First-principles data

We ran MACE-MPA-0 (machine-learned potential) on CoPd3Ti8 in P4/mmm and found that its volume is 15.6 Å³ per atom.
We ran PBEsol on FO2RbSe in P21/m (-0.8% biaxial strain in the (001) plane) and found that its volume is 19.7 Å³ per atom.
When Ba2NbO6Ta in P4/mmm is calculated with r2SCAN, the volume is 13.8 Å³ per atom.
We ran PBEsol on TiPt3Al5 in Imm2 and found that its volume is 17.3 Å³ per atom.
When Ba2HIO in C2/m is calculated with PBEsol (remark: doubtful: it relaxed to a cell whose proportions differ from the given one's by over 8%), the volume is 27.8 Å³ per atom.
We ran PBEsol on B2GaLuO6 in R-3 (-3% biaxial strain in the (0001) plane) and found that its volume is 9.6 Å³ per atom.
When KNaZn3O4 in Cm (+2.25% biaxial strain in the (001) plane) is calculated with r2SCAN, the volume is 13.6 Å³ per atom.
We ran PBEsol on BaZnPb2 in I4/mmm (+1% uniaxial strain along [110]) and found that its volume is 28.7 Å³ per atom.
When BaRh3Sn2 in P6/mmm is calculated with r2SCAN+SOC, the volume is 21.1 Å³ per atom.
We ran PBEsol on H2HfN2Ti in P4mm and found that its volume is 10.2 Å³ per atom.
When HfSe6Zr2 in P-31c is calculated with rev-vdW-DF2, the volume is 25.0 Å³ per atom.
We ran MS-B86bl on Al4CuNi in P3m1 and found that its volume is 14.1 Å³ per atom.
When Al4La2NOSi4 in P4/mmm is calculated with MACE-MPA-0 (machine-learned potential) (remark: doubtful: it relaxed to a cell whose proportions differ from the given one's by over 8%), the volume is 16.5 Å³ per atom.
When La4O7Pd in C2/m (+1% uniaxial strain along [001]) is calculated with r2SCAN, the volume is 15.5 Å³ per atom. Measurements on unstrained La4O7Pd (C2/m) find a volume of 15.51 Å³/atom (diffraction).
When FeTaTe2 in P3m1 (spins parallel) is calculated with r2SCAN+D3(BJ), the volume is 24.2 Å³ per atom.
We ran PBEsol on Co2In3Zr3 in P-62m and found that its volume is 18.3 Å³ per atom.
When AlB4N2P3 in R3m is calculated with r2SCAN+rVV10, the volume is 10.6 Å³ per atom.
We ran PBEsol on Cd3Mg2SSeTe3 in C2221 and found that its volume is 30.4 Å³ per atom.
When Hg4PbS2Se3 in Imm2 is calculated with r2SCAN, the volume is 30.0 Å³ per atom.
We ran LDA on CdSeSnTe in P3m1 and found that its volume is 30.6 Å³ per atom.
When C6H8N2O2 in P21/c (at 6 GPa) is calculated with r2SCAN+D3(BJ), the volume is 6.9 Å³ per atom. Experimentally, C6H8N2O2 (P21/c) at ambient pressure has a volume of 9.13 Å³/atom (100 K, diffraction).
We ran PBEsol on FeGe2Mn in P4/mmm (-0.75% biaxial strain in the (100) plane) and found that its volume is 11.8 Å³ per atom.
When ordered NiGe0.5Si0.5 in Pmc21 (-0.8% uniaxial strain along [100]) is calculated with r2SCAN, the volume is 12.6 Å³ per atom.
We ran PBEsol on Al3Mg3O14Si2Ta in P321 and found that its volume is 10.6 Å³ per atom.
When AuCoIn6NiPd in Pm is calculated with PET-OMat-S (machine-learned potential), the volume is 20.0 Å³ per atom.
When GeNiTa in P4/nmm is calculated with r2SCAN, the volume is 14.1 Å³ per atom.
When CoSiZr in Pnma (+3% biaxial strain in the (100) plane) is calculated with HISS, the volume is 15.0 Å³ per atom.
We ran r2SCAN on FePt in R-3m and found that its volume is 14.0 Å³ per atom. Measurements on FePt (P4/mmm) find a volume of 13.80 Å³/atom (diffraction).
We ran LDA on Au4PdY in F-43m and found that its volume is 18.2 Å³ per atom.
When FeMnPdPt in I-4m2 is calculated with PET-OMat-S (machine-learned potential), the volume is 14.4 Å³ per atom.
We ran PBEsol on CuNa2PS4 in I-42m and found that its volume is 21.4 Å³ per atom.
We ran optB88-vdW on Cs2PoI6 in Fm-3m (+4.5% biaxial strain in the (110) plane) and found that its volume is 50.9 Å³ per atom. Measurements on unstrained Cs2PoI6 (Fm-3m) find a volume of 45.52 Å³/atom (diffraction).